DFT results

Pb2Sn2SeSTe2 [Pm] | LAK | calculated smallest direct gap 0.641 eV
LiInO2 (lithium indium oxide) [I41/amd], (100) in-plane biaxial strain of +3.6% | mBJ | calculated smallest direct gap 4.192 eV
InGaSSe [R3m] | PBE+D3 | calculated smallest direct gap 0.641 eV
rutile GeO2 [P42/mnm], +1.5% uniaxial strain along [110] | HSE06+D3(BJ) | calculated smallest direct gap 2.989 eV [experiment: unstrained GeO2 (rutile, P42/mnm): band gap 4.68 eV (10 K, optical absorption)]
LaScO3 (lanthanum scandate) [P3m1] | GW (G0W0 from PBE) | calculated smallest direct gap 5.677 eV [experiment: LaScO3 (Pnma): band gap 6.0 eV (onset of optical conductivity)]
Al4TeSeS2 [P3m1] | PBE+D3(BJ) | calculated smallest direct gap 1.217 eV
BaSrTi2O6 (BST50) [P4mm], (001) in-plane biaxial strain of +3%, no out-of-plane cell relaxation | DFT (PBEsol) | calculated smallest direct gap 2.166 eV [experiment: BaSrTi2O6 (alloy, Pm-3m): smallest direct gap 3.96 eV (film, optical transmittance)]
AlIn2N3 [P-3m1] | PBE0@PBE | calculated smallest direct gap 2.584 eV